Calculated properties

formula; space group; case; measured; functional; remark; result
w-boron nitride; -; +3% strain along the [0001] axis, no transverse cell relaxation; unstrained BN (hexagonal, AA' stacking, P63/mmc): highest zone-centre phonon = 1366 cm⁻¹ (Raman spectroscopy); r2SCAN; without LO-TO splitting; ω_max(Γ) 1121 cm^-1
TaNbC; P3m1; uniaxial strain ∥ [1-100]: +2%; -; PBE; -; theoretical band gap 0.00 eV
Ti8C5; R-3m; biaxial ε∥ = +1.5%, (0001) plane; -; r2SCAN; -; "DOS near EF (about ±0.4 eV) 0.469 states/eV per atom; energy relative to the unstrained structure 7.348 meV per atom; mean biaxial stress (tension positive) 6.192 GPa"
Zn5SSe4; R3m; +1% biaxial strain in the (0001) plane, other dimensions held; -; WC; -; electron band mass 0.11 m0
RbGeBrI2; Cm; -; -; PBE; -; average volume per atom 45.4 Å³ per atom
antifluorite rubidium monoxide; -; -; -; rev-vdW-DF2; -; electron band mass 0.35 m0
Fe2Co3Pt3; P-4m2; -; -; PBE; -; "DOS near EF (about ±0.2 eV) 0.814 states/eV per atom; spin polarization around the Fermi energy -55.29 %; maximum local spin moment 2.986 μB"
NbSe2 (niobium diselenide); -; free-standing 2D crystal, +0.75% in-plane biaxial strain; -; LDA; -; "DOS near EF (about ±0.2 eV) 0.876 states/eV per atom; energy relative to the unstrained structure 1.365 meV per atom; mean normal membrane stress (tension positive) 0.978 N/m"
VNbC2; P-6m2; biaxial ε∥ = -2%, (0001) plane; -; revPBE; -; "DOS near EF (about ±0.2 eV) 0.594 states/eV per atom; avg. Fermi velocity vF 3.436 10⁵ m/s; energy relative to the unstrained structure 12.54 meV per atom; mean biaxial stress (tension positive) -9.933 GPa"
CaMnBO4; Ccc2; -; -; r2SCAN; -; maximum local spin moment 3.700 μB
Ru2CSi; P21; -; -; PBE; doubtful: it includes the strain energy of another functional's geometry; enthalpy of formation 0.16 eV atom⁻¹
Cs2SiF6 (cesium fluorosilicate); Fm-3m; constrained to the Rb2SiF6 lattice; unstrained Cs2SiF6 (Fm-3m): highest zone-centre phonon = 723 cm⁻¹ (powder, infrared absorption in Nujol mull); PBE; without LO-TO splitting; ω_max(Γ) 691 cm^-1
MnFe2Co; P2/m; biaxial ε∥ = -1%, (001) plane; -; r2SCAN; -; magnetic moment 2.57 μB per atom
chalcopyrite BeSiAs2; I-42d; -; -; HSE06@PBE; -; theoretical band gap 1.62 eV
Hf4ZrW3C8; Cm; biaxial ε∥ = -1.2%, (001) plane; -; PBE; -; theoretical band gap 0.00 eV
MnSeTe; P2_1/c; uniaxial strain ∥ [001]: -1.2%; -; PET-OMat-S (machine-learned potential); -; average volume per atom 18.9 Å³ per atom